First-principles data

WCo2Al [P4/mmm, no. 123] was studied in r²SCAN, where its Debye temperature derived from elastic moduli equals 531.5 K.
PtRh [P-3m1, no. 164] was studied in GGA-PBEsol, where its electron-phonon resistivity at 300 K equals 13.6 uOhm cm.
Ti4CN3 [Pm-3m, no. 221] was studied in r²SCAN, where its cell volume per atom equals 9.6 Å³/atom.
Within r²SCAN, Li2CAs2 [I4/mmm] is found to have a hole effective mass m_h* harmonically averaged over directions of 0.282 mₑ.
K4HBr3 [Pm-3m, no. 221] was studied in GGA-PBEsol, where its electron effective mass equals 0.78 mₑ.
CSi5 [I-4m2, no. 119] was studied in GGA-PBEsol (remark: doubtful), where its density of states N(E) averaged over approximately E_F ± 0.2 eV equals 0.067 states/eV per atom.
rock-salt potassium iodide was studied in GW (G0W0 from PBE), where its calculated smallest direct gap equals 6.080 eV. Experiment gives it a band gap of 6.0 eV (rocksalt).
HgZnSe2 [P3m1, no. 156] was studied in PET-OMAD-S (machine-learned potential), where its lowest optical-branch frequency at the BZ center (negative for an imaginary mode) equals 31.18 cm^-1.
Within PET-OMAD-S (machine-learned potential), zinc-blende AlP [F-43m] (-2% uniaxial strain along [001]) is found to have a cell volume per atom of 20.3 Å³/atom.
Within PET-OMat-S (machine-learned potential), zinc-blende AlAs [F-43m] (-1% uniaxial strain along [111]) is found to have a strain energy E_s of 0.885 meV/atom and a uniaxial normal stress (compression negative) of -1.216 GPa.
B1 tantalum(IV) carbide (+1% biaxial strain in the (001) plane) was studied in GGA-PBEsol, where its ρ_calc equals 14.39 g/cm^3, its average nearest-neighbor distance ⟨d_NN⟩ equals 2.214 Å, its min. Ta–1NN distance equals 2.214 Å, its largest Ta–ligand distance in the first coordination shell equals 2.242 Å and its strain perpendicular to the (001) plane equals -0.253 %. In the lab, unstrained TaC (fcc, Fm-3m) shows a density of 14.5 g/cm³.
TiNbC [P3m1, no. 156] was studied in PET-MAD-S 1.6 (machine-learned potential), where its E_form equals -0.73 eV per atom.
alpha-elemental tantalum was studied in LDA, where its cell volume per atom equals 17.1 Å³/atom. In the lab, it shows a volume of 18.06 Å³/atom (diffraction).
Within GGA-PBEsol, HfTiC2 [P4/mmm, no. 123] is found to have a speed of sound (longitudinal, polycrystalline) of 7.334 km s⁻¹, a speed of sound (shear waves, polycrystal) of 4.453 km s⁻¹ and a Debye temperature derived from elastic moduli of 655.6 K.
Within GGA-PBEsol, LiMgN (lithium magnesium nitride) [F-43m, no. 216] is found to have a B_0 of 103 GPa.
Within BLYP, YCd [Pm-3m, no. 221] is found to have a cell volume per atom of 27.0 Å³/atom. When it is measured, the volume is 25.72 Å³/atom (diffraction).
Ti3Ta3Al2 [R32] was studied in GGA-PBEsol, where its lowest optical-branch frequency at the BZ center (negative for an imaginary mode) equals 74.88 cm^-1.
Within GGA-PBEsol, Hg2ZnS3 [P3m1, no. 156] is found to have a cell volume per atom of 23.3 Å³/atom.
TiTaCN [P4/mmm, no. 123] was studied in PET-OMAD-S (machine-learned potential), where its elastic constant C44 equals 119.4 GPa, its Hill-averaged Poisson ratio equals 0.264, its speed of sound (longitudinal, polycrystalline) equals 6.987 km s⁻¹, its speed of sound (shear waves, polycrystal) equals 3.958 km s⁻¹ and its Debye temperature derived from elastic moduli equals 604.0 K.
WSiC2 [R3m, no. 160] was studied in PET-OMAD-S (machine-learned potential), where its VRH shear modulus G equals 81.84 GPa, its E_VRH equals 219.3 GPa, its elastic constant C11 equals 350.3 GPa, its elastic constant C12 equals 145.0 GPa, its elastic constant C13 equals 157.2 GPa and its elastic constant C33 equals 448.1 GPa.
Within MACE-MPA-0 (machine-learned potential), Sr2PbO3 [Immm, no. 71] is found to have a lowest optical-branch frequency at the BZ center (negative for an imaginary mode) of -164.5 cm^-1.
ZnIn2 [Fm-3m] (on the lattice of AuIn2) was studied in r²SCAN, where its electron-phonon resistivity at 300 K equals 9.0 uOhm cm.
Within GGA-PBEsol, KO [P63/mmc] is found to have a cell volume per atom of 17.7 Å³/atom. As measured, KO (Cmce) has a volume of 19.10 Å³/atom (diffraction).
GeSiC2 [P-4m2, no. 115] was studied in PET-MAD-S 1.6 (machine-learned potential), where its average lattice thermal conductivity at 300 K equals 213.5 W m⁻¹ K⁻¹, its κ_ph(300 K) perpendicular to the c axis equals 220.8 W m⁻¹ K⁻¹, its κ_L along the c axis at 300 K equals 198.9 W m⁻¹ K⁻¹ and its lattice thermal conductivity (κ_xx + κ_yy + κ_zz)/3 at 300 K with one isotope per element equals 338.2 W m⁻¹ K⁻¹.